Simulation summary

compound & space group & case & theory & mean atomic volume [Å^3/atom] & lab value \\
\hline
rhombohedral HfO3Sn & No. 160 & ε_biax = -3% in the (0001) plane & r²SCAN & 13.9 & - \\
monoclinic AlBaGaO4 & No. 9 & - & r²SCAN & 15.3 & - \\
RbHgAuS2 & Cmme & - & r²SCAN & 28.0 & - \\
tetragonal BaPtSi3 & No. 107 & - & LDA & 19.0 & - \\
trigonal Si11Sn & No. 156 & - & GGA-PBEsol & 21.0 & - \\
orthorhombic aluminum tetraoxycarbide & No. 36 & - & MACE-MPA-0+D3(BJ) (machine-learned potential) & 12.3 & volume 12.46 Å³/atom (diffraction) \\
tetragonal LaMnSi & No. 129 & - & r2SCAN+D3(BJ) & 20.9 & - \\
monoclinic BaNiO4Sr2 & No. 15 & - & MACE-MPA-0+D3(BJ) (machine-learned potential) & 16.6 & - \\
tetragonal ordered Ge0.25Si0.75 & No. 115 & ε_biax = +0.75% in the (001) plane & WC & 20.9 & - \\
tetragonal ordered In0.5Al0.5P & No. 115 & ε_biax = +1% in the (110) plane & GFN1-xTB (tight binding) & 23.9 & - \\
cubic Ga4Mn & No. 229 & ε_biax = -1% in the (111) plane & GGA-PBEsol & 16.6 & - \\
GaAlPBi & P-4m2 & - & GGA-PBEsol & 25.5 & - \\
triclinic AuCuPdSn & No. 2 & - & PET-MAD-S 1.6 (machine-learned potential) & 16.4 & - \\
monoclinic BaPb4SrTe6 & No. 12 & - & r2SCAN+rVV10+SOC & 36.2 & - \\
orthorhombic ordered MoSn1.5Si0.5 & No. 42 & - & PET-OMat-S (machine-learned potential) & 19.7 & - \\
rhombohedral AlKS2 & No. 166 & - & HSE & 20.4 & - \\
orthorhombic CuV3 & No. 65 & at a pressure of 20 GPa & PET-OMat-S (machine-learned potential) & 11.8 & - \\
monoclinic Cd3Se3TeZn & No. 6 & - & optPBE-vdW & 30.1 & - \\
monoclinic CdHgMgTe4Zn & No. 8 & - & BEEF-vdW & 35.1 & - \\
triclinic Ba2SSeTe2 & No. 1 & ε_biax = +2.4% in the (001) plane & GGA-PBEsol & 35.7 & - \\
cubic Mn2RuSn & No. 216 & - & PET-OMat-S (machine-learned potential) & 15.4 & - \\
orthorhombic Al2As2InN & No. 71 & - & HSE & 15.8 & - \\
tetragonal AgGa2Zr & No. 123 & ε_biax = +1.5% in the (001) plane & GGA-PBEsol & 17.3 & - \\
trigonal Al3As2Sb & No. 156 & - & r²SCAN & 25.0 & - \\
cubic SnTi3 & No. 221 & - & vdW-DF-cx & 17.4 & - \\
orthorhombic BiCoSe & No. 31 & - & HSE & 19.6 & - \\
triclinic AsBa6In4P7 & No. 1 & - & r²SCAN & 30.7 & - \\
rhombohedral ordered CaS0.5Se0.5 & No. 166 & ε_[0001] = -0.75%, uniaxial & LDA & 22.8 & - \\
tetragonal Hf2Nb2Zn & No. 139 & - & HSE & 19.0 & - \\
tetragonal AgCuV3 & No. 107 & - & PET-OMat-S (machine-learned potential) & 14.0 & - \\
Na2BiIO6 & Fm-3m & - & r²SCAN & 14.2 & - \\
Mg2Zn2S3Se & Pm & -1.6% uniaxial strain along [010] & PBEsol+D3(BJ) & 20.9 & - \\